DFT results

Q: What does HSE06 give for the (100) surface of CoPd3 in I4/mmm (5.7 Å film)?
A: The net magnetic moment is 0.8 μB per atom.

Q: What does r2SCAN+rVV10 give for the CsCrTe2 (11-20) surface in R-3m (4.1 Å film)?
A: The net magnetic moment is 0.8 μB per atom.

Task: estimate the HSE06 result for a film with its surfaces parallel to the (110) planes of MnPtCuAl (about 11 Å thick, with In for the outermost Al).
Answer: net magnetic moment 1.1 μB per atom

Q: What does PBEsol give for a (100) film of La2Rh2Bi (about 8 Å thick (on the ordered crystal's own axes), with Pr for the outermost La)?
A: The net magnetic moment is 0.4 μB per atom.

Q: What does TM give for K2IrBr6 in C2/m?
A: The net magnetic moment is 0.1 μB per atom.

Q: What does r2SCAN give for V5MnFe4 in P4/mmm (remark: doubtful)?
A: The net magnetic moment is 0.3 μB per atom.

Task: estimate the vdW-DF2 result for the Co2NiCu2 (10-11) surface in R-3m (8.5 Å film).
Answer: net magnetic moment 0.8 μB per atom

Q: What does vdW-DF2 give for PdNi3 in R-3m?
A: The net magnetic moment is 0.5 μB per atom.
When Ni0.75Pd0.25 (alloy, Fm-3m) is measured, the saturation moment per atom is 0.59 μB.